{"formula": "CuSe2 (copper selenide)", "sg": "#205", "xc": "LDA", "remark": "doubtful: it includes the strain energy of another functional's geometry", "E_form [eV/atom]": -0.11, "observed": "CuSe2 (phase not stated): formation enthalpy = -10.3 kcal/mol (298 K)"}
{"formula": "Pt6Si3Ge", "sg": "#12", "xc": "MACE-MPA-0 (machine-learned potential)", "E_form [eV/atom]": -0.61}
{"formula": "Ba2BiPbO6", "sg": "C2/m", "xc": "r2SCAN", "E_form [eV/atom]": -1.96}
{"formula": "Ni2SeTe", "sg": "P4mm", "case": "sheet, 1 layer", "xc": "LDA", "E_form [eV/atom]": -0.11}
{"formula": "SiC", "sg": "#194", "xc": "r2SCAN+D3(BJ)", "remark": "doubtful: it includes the strain energy of another functional's geometry", "E_form [eV/atom]": 0.49, "observed": "SiC (β, cubic, F-43m): formation enthalpy = -65.3 kJ/mol (298 K)"}
{"formula": "LuIn3 intermetallic", "sg": "#221", "xc": "PBE+D3", "remark": "doubtful: it includes the strain energy of another functional's geometry", "E_form [eV/atom]": -0.38}
{"formula": "TiNb2Al8", "sg": "C2/m", "xc": "PBEsol", "remark": "doubtful: it includes the strain energy of another functional's geometry", "E_form [eV/atom]": -0.34}
{"formula": "KNa2SbS4", "sg": "#121", "xc": "PBE+D4", "E_form [eV/atom]": -0.86}
{"formula": "alpha-ThSi2-type SrSi2", "xc": "PBE+D3", "remark": "doubtful: it includes the strain energy of another functional's geometry", "E_form [eV/atom]": -0.39, "observed": "formation enthalpy = -120.9 kJ/mol (298 K, Knudsen effusion mass spectrometry and weight loss)"}
{"formula": "SnGeSeS", "sg": "Pm", "xc": "rVV10", "E_form [eV/atom]": -0.43}
{"formula": "Ga2AlN2P", "sg": "#8", "xc": "WC", "E_form [eV/atom]": -0.56}
{"formula": "MoSeTe", "sg": "#164", "xc": "rev-vdW-DF2", "E_form [eV/atom]": -0.42}
{"formula": "WMoSe2Te2", "sg": "#6", "case": "nanosheet, 1-layer", "xc": "rev-vdW-DF2", "E_form [eV/atom]": -0.30}
{"formula": "Li2TiSiO5", "sg": "P4/nmm", "xc": "revTPSS", "remark": "doubtful: it includes the strain energy of another functional's geometry", "E_form [eV/atom]": -2.74}
{"formula": "Bi3Y2LuO9 (bismuth yttrium lutetium oxide)", "sg": "#157", "xc": "PBE", "E_form [eV/atom]": -2.33}
{"formula": "Ge2Sb2Se5", "sg": "#164", "case": "nanosheet, 1-layer", "xc": "rev-vdW-DF2", "E_form [eV/atom]": -0.23}
{"formula": "Ge3N4", "sg": "#220", "xc": "optB88-vdW", "E_form [eV/atom]": -0.12, "observed": "Ge3N4 (phase not stated): formation enthalpy = -65.3 kJ/mol (298 K)"}
{"formula": "CoNiGeSi", "sg": "#25", "xc": "PBEsol", "remark": "doubtful: it includes the strain energy of another functional's geometry", "E_form [eV/atom]": -0.37}
{"formula": "Sn2S2SeTe", "sg": "#8", "xc": "LDA", "E_form [eV/atom]": -0.30}
{"formula": "ScGaIn2O6 (scandium gallium indium oxide)", "sg": "#146", "xc": "SevenNet-0 (machine-learned potential)", "E_form [eV/atom]": -2.06}
{"formula": "SnGe3 (tin germanide)", "sg": "#164", "xc": "PBEsol", "E_form [eV/atom]": 0.05}
{"formula": "In4Al2B2SbAs7", "sg": "Amm2", "xc": "LDA", "E_form [eV/atom]": -0.05}
{"formula": "Cs2Pb2Br3Cl3", "sg": "#69", "xc": "r2SCAN", "E_form [eV/atom]": -1.67}
{"formula": "Hf3SSe2Te3", "sg": "#156", "xc": "r2SCAN+D3(BJ)", "E_form [eV/atom]": -1.31}